First-principles data

| Formula | Space group | System | Method | Volume [A^3/atom] | experiment |
|---|---|---|---|---|---|
| KZrF₅ | Immm | -1.5% biaxial strain in the (001) plane | r2SCAN+SOC | 19.6 | unstrained KZrF5 (P-1): volume 13.64 Å³/atom (293 K, diffraction) |
| Hg₃Cd₅S₅Se₃ | P3m1 | - | PBEsol | 26.2 | - |
| Ba₂Mg₂O₂SeTe | P3m1 | - | r2SCAN+D3(BJ) | 25.3 | - |
| Hf₃Ti₃Mo₂Ga₄ | C2/m | - | r2SCAN | 16.9 | - |
| ZrTiN₂ | P6̄m2 | - | PET-OMAD-S (machine-learned potential) | 10.5 | - |
| PdAg | Pm-3m | - | PET-OMAD-S (machine-learned potential) | 15.6 | - |
| BaMnN₃ | Cmcm | - | HISS+SOC | 14.4 | - |
| MnGe₄ | Im3̄m | - | PBEsol | 17.8 | - |
| Pb₂MgSSe₂ | Imm2 | - | LDA | 24.1 | - |
| Ba2NiCd | R3m | - | r2SCAN+rVV10 | 38.3 | - |
| Zr₂AuCu | P4/mmm | - | AM05 | 18.0 | - |
| LaSnC | P4/nmm | - | MS2 | 23.3 | - |